Simulation summary

Task: estimate the r2SCAN+U+rVV10 and HSE06 result for NiBr2 (R-3m).
Answer: static relative permittivity 6

Q: What does r²SCAN give for Ba2Si3O8 (P21/c)?
A: The static relative permittivity is 8.
As measured, Ba2Si3O8 (P21/c) has a static permittivity of 8.2 (polycrystal, 98.6% dense, Hakki-Coleman resonator).

Q: What does r2SCAN and r2SCAN+rVV10 give for TlHgAsS3 (Cmce)?
A: The static relative permittivity is 19.

Task: estimate the r²SCAN result for α-PbO2-type GeO2.
Answer: static relative permittivity 13
Experimentally, GeO2 (phase not stated) has a static permittivity of 7.44 (in the basal plane, 298 K, infrared).

Q: What does r2SCAN+U and HSE06 give for NiTa2Te2O10 (P-1)?
A: The static relative permittivity is 22.

Q: What does r2SCAN+U and HSE06 give for LaMn3Cr4O12 (Im-3)?
A: The static relative permittivity is 15.

Task: estimate the r²SCAN result for FeSi4P4 (P1).
Answer: static relative permittivity 18

Task: estimate the r2SCAN and r2SCAN+rVV10 result for YCl3 (C2/m).
Answer: static relative permittivity 5

Q: What does r2SCAN and r2SCAN+rVV10 give for RuBi4I2 (I4/m)?
A: The static relative permittivity is 19.

Task: estimate the r²SCAN result for CaSiO3 (Imma).
Answer: static relative permittivity 19
Measurements on CaSiO3 (wollastonite, P-1) find a static permittivity of 6.57 (60 Hz, 250 mesh powder in liquid, powder in dielectric liquid).

Q: What does r²SCAN give for Sc6WO12 (R-3)?
A: The static relative permittivity is 30.

Task: estimate the r2SCAN and r2SCAN+rVV10 result for anti-Ruddlesden-Popper Ca4Sb2O (I4/mmm).
Answer: static relative permittivity 22

Q: What does r²SCAN give for hexagonal diamond Si (P63/mmc)?
A: The static relative permittivity is 12.
Measurements on Si (phase not stated) find a static permittivity of 11.7 (11 K, at 1 MHz).

Task: estimate the r2SCAN+U and HSE06 result for Ni3FeSe4 (P-43m).
Answer: static relative permittivity 10

Q: What does r2SCAN and r2SCAN+rVV10 give for BaSr2CaTe4 (P2/m)?
A: The static relative permittivity is 11.

Q: What does r²SCAN give for wurtzite-stannite Ag2ZnSiS4?
A: The static relative permittivity is 8.

Q: What does r²SCAN give for CsSi(P2O7)F (P21)?
A: The static relative permittivity is 6.

Q: What does r2SCAN and PBEsol+U give for Zn3MnSe4 (I-42m)?
A: The static relative permittivity is 10.

Task: estimate the r²SCAN result for Nb12WO33 (C2).
Answer: static relative permittivity 43

Task: estimate the r²SCAN result for NaPrO2 (I41/amd).
Answer: static relative permittivity 18

Task: estimate the r²SCAN result for Zn4B6O12S (I-43m).
Answer: static relative permittivity 7

Task: estimate the r2SCAN+U and HSE06 result for AlCrF5 (Immm) (remark: has imaginary modes).
Answer: static relative permittivity 6

Task: estimate the r²SCAN result for MgSiP2 (Pna21).
Answer: static relative permittivity 10

Q: What does r2SCAN and r2SCAN+rVV10 give for orthorhombic inverse perovskite Sr3SiO?
A: The static relative permittivity is 27.